How well do first-principles methods describe BaBiBS4 (C2/m)?

### Volume
| source | value | notes |
|---|---|---|
| LDA | 22.93 Å³/atom | calculated |
| PBE | 25.97 Å³/atom | calculated |
| SevenNet-0 (machine-learned potential) | 25.78 Å³/atom | calculated |
| PET-OMAD-S (machine-learned potential) | 23.71 Å³/atom | calculated |
| r2SCAN | 25.57 Å³/atom | calculated |
| PET-MAD-S 1.6+D3(BJ) (machine-learned potential) | 24.76 Å³/atom | calculated |
| PBEsol | 23.63 Å³/atom | calculated |
| PET-MAD-S 1.6 (machine-learned potential) | 25.66 Å³/atom | calculated |
| r²SCAN+rVV10 | 24.64 Å³/atom | calculated |
| HSE06 | 25.77 Å³/atom | calculated |
| experiment | 24.76 Å³/atom | 293 K, diffraction |

### Band gap
| source | value | notes |
|---|---|---|
| HSE06 | 2.78 eV | calculated |
| SCAN | 2.20 eV | calculated |
| PBE | 1.96 eV | calculated |
| GW (G₀W₀@r²SCAN) | 3.24 eV | calculated |
| TM | 2.15 eV | calculated |
| r2SCAN | 2.34 eV | calculated |
| HSE06 with spin-orbit coupling | 2.31 eV | calculated |
| optB86b-vdW | 1.99 eV | calculated |
| DD-RSH-CAM+SOC | 2.92 eV | calculated |
| LDA | 1.84 eV | calculated |
| LAK | 2.67 eV | calculated |
| r²SCAN+rVV10 | 2.20 eV | calculated |
| PBEsol | 1.66 eV | calculated |
| TASK | 2.98 eV | calculated |
| experiment | 2.34 eV | experimental value quoted from Geng et al. |